Calculated properties

When hexagonal TiB2 (at p = 2.5 GPa) is calculated with DFT-PBEsol, the elastic stiffness constant C33 is 488.4 GPa, the elastic stiffness constant C44 is 284.3 GPa, the Poisson's ratio (Hill) is 0.123, the aggregate compressional wave velocity V_P is 11.79 km/s, the transverse sound velocity v_t of the polycrystalline aggregate is 7.733 km/s and the elastic-constant Debye temperature T_D is 1245 K. Experimentally, TiB2 (P6/mmm) at ambient pressure has a C33 of 440 GPa (single crystal), a C44 of 263.2 GPa (single crystal, 300 K, rectangular parallelepiped resonance), a Poisson's ratio of 0.11 (298 K), a longitudinal speed of sound of 10.93 km/s (ceramic of density 4.452 g/cm3), a transverse speed of sound of 7300 m/s (ceramic, about 1% porous, ultrasonic) and a Debye temperature of 820 K (calorimetric, low-temperature heat capacity). When MgRu2 in Fd-3m is calculated with DFT-PBEsol, the elastic stiffness constant C44 is 65.92 GPa, the highest spin moment of any atom is 0.396 μ_B, the directionally averaged bare plasma frequency is 4.828 eV, the direction-averaged resistivity scaling figure of merit (ρ_0λ) is 8.372 10⁻¹⁶ Ω m² and the Poisson's ratio (Hill) is 0.409. When 3R-CuAlO2 is calculated with rigid-ion Morse (force field), the average volume per atom is 9.8 A^3/atom. In experiments on it, the volume is 10.04 Å³/atom (diffraction). We ran RPBE on NbTa2C3 in I4/mmm, tetragonal and found that its formation energy from the elements is -0.65 eV per atom.